Nd$_{4}$Os$_{6}$O$_{19}$ (I23)
functional: DFT-r2SCAN
cell volume per atom: 12 Å3/atom
measured: volume = 12.39 Å³/atom (diffraction)

MgAg2Au2 (C2/m)
functional: DFT-r2SCAN
cell volume per atom: 17 Å3/atom

RbKThBr$_{6}$ (P$\bar{3}$1c)
functional: r²SCAN+rVV10
cell volume per atom: 41 Å3/atom

MgBi (C2/m)
functional: r²SCAN+rVV10
cell volume per atom: 27 Å3/atom

C$_{17}$H$_{17}$NO (P2$_{1}$)
functional: r²SCAN+rVV10
cell volume per atom: 9 Å3/atom

SrIn$_{2}$Ge (P2$_{1}$/m)
functional: DFT-r2SCAN
cell volume per atom: 28 Å3/atom

C$_{5}$H$_{8}$NO$_{4}$Tl (P2$_{1}$)
functional: r²SCAN+rVV10
cell volume per atom: 10 Å3/atom

NaAg2YF6 (C2/m)
functional: DFT-r2SCAN
cell volume per atom: 15 Å3/atom

Hf$_{6}$As$_{2}$S (C2/m)
functional: DFT-r2SCAN
cell volume per atom: 19 Å3/atom

SrAg$_{3}$Si (P4/nmm)
functional: DFT-r2SCAN
cell volume per atom: 22 Å3/atom

NaHI2 (Pnma)
functional: r²SCAN+rVV10
cell volume per atom: 31 Å3/atom

Y2Cu3GaAl4 (P-4m2)
functional: DFT-r2SCAN
cell volume per atom: 17 Å3/atom

PbCdIn$_{2}$I$_{6}$ (R3)
functional: r²SCAN+rVV10
cell volume per atom: 42 Å3/atom

C$_{15}$H$_{15}$N$_{5}$O$_{2}$ (P$\bar{1}$)
functional: r²SCAN+rVV10
cell volume per atom: 9 Å3/atom

K$_{4}$Ce$_{3}$ScS$_{8}$ (R$\bar{3}$m)
functional: r²SCAN+rVV10
cell volume per atom: 27 Å3/atom

Na$_{2}$MnI$_{2}$Cl$_{2}$ (C2/m)
functional: r²SCAN+U+rVV10
cell volume per atom: 29 Å3/atom

Pd$_{3}$Pt$_{4}$Zn$_{2}$ (C2/m)
functional: DFT-r2SCAN
cell volume per atom: 15 Å3/atom

BaAg$_{2}$Zn$_{3}$ (C2/m)
functional: DFT-r2SCAN
cell volume per atom: 22 Å3/atom

Tl2PbUSe4 (P2/m)
functional: r²SCAN+rVV10
cell volume per atom: 30 Å3/atom

SrFeGa3 (Pm-3m)
functional: DFT-r2SCAN
cell volume per atom: 20 Å3/atom

CsCeTeCl$_{2}$ (Cmcm)
functional: r²SCAN+rVV10
cell volume per atom: 38 Å3/atom

Cs$_{9}$Tl$_{4}$O$_{3}$ (I23)
functional: DFT-r2SCAN
cell volume per atom: 39 Å3/atom
measured: volume = 37.36 Å³/atom (298 K, diffraction)

Tl$_{3}$Cd$_{2}$VF$_{9}$ (P$\bar{3}$m1)
functional: r²SCAN+U
cell volume per atom: 16 Å3/atom

Li$_{2}$PdF$_{4}$ (P2$_{1}$/c)
functional: DFT-r2SCAN
cell volume per atom: 11 Å3/atom

BaZnSi (C2/m)
functional: DFT-r2SCAN
cell volume per atom: 24 Å3/atom
measured: BaZnSi (P63/mmc): volume = 26.90 Å³/atom (diffraction)

Eu$_{2}$P$_{3}$O$_{10}$ (Cm)
functional: DFT-r2SCAN
cell volume per atom: 13 Å3/atom

DyNi3Al9 (R32, no. 155)
functional: DFT-r2SCAN
cell volume per atom: 16 Å3/atom

CsTl$_{2}$F$_{7}$ (Cmmm)
functional: DFT-r2SCAN
cell volume per atom: 17 Å3/atom

ScGaF$_{6}$ (Fm$\bar{3}$m)
functional: DFT-r2SCAN
cell volume per atom: 15 Å3/atom

Li$_{4}$SnIrO$_{6}$ (C2)
functional: DFT-r2SCAN
cell volume per atom: 10 Å3/atom

Co$_{5}$IrGa$_{6}$ (Cmmm)
functional: DFT-r2SCAN
cell volume per atom: 12 Å3/atom

Ag3MnBr7 (Cm)
functional: r²SCAN+U+rVV10
cell volume per atom: 29 Å3/atom